DFT results

r²SCAN run on trigonal Mg3RhCu2 in P-3m1 finished: c-axis resistivity scaling figure of merit (ρ0λ) = 8.878 10⁻¹⁶ Ω m²
PBEsol run on In2Te5 in I4/m, -3% biaxial strain in the (001) plane (remark: doubtful) finished: average ε∞ = 19.27, directionally averaged long-wavelength refractive index = 4.390
HSE06 run on Ti3RhAl3Sn2 in P-62m finished: density of states within about 0.2 eV of the Fermi energy = 0.827 states/eV per atom
PET-MAD-S 1.6+D3(BJ) (machine-learned potential) run on tetragonal CsNa2CuO2 in I4/mmm finished: c44 = 1.25 GPa, Hill-averaged Poisson ratio = 0.405
MACE-MPA-0+D3(BJ) (machine-learned potential) run on rhombohedral ordered ZnS0.5Se0.5 in R3m, +1% (0001) biaxial strain finished: volume per atom = 21 Å^3/atom
PBEsol run on orthorhombic AgInS2 in Pmn2_1 finished: enthalpy of formation = -0.4 eV atom⁻¹
PBEsol run on trigonal MgLuPt2Al2 in P-3m1 finished: product of resistivity and electron mean free path in the ab plane = 10.37 10⁻¹⁶ Ω m², c-axis resistivity scaling figure of merit (ρ0λ) = 10.82 10⁻¹⁶ Ω m², Hill-averaged Poisson ratio = 0.316, polycrystalline longitudinal elastic wave velocity vl = 4.209 km s⁻¹, shear sound speed (polycrystalline) = 2.184 km s⁻¹, elastic Debye temperature θD = 281.7 K
HSE06 run on tetragonal Ag2InGaSe4 in I-4 finished: computed minimum direct band gap = 1.177 eV [experiment: AgGa0.5In0.5Se2 (alloy, I-42d): band gap 1.4 eV (optical transmission edge)]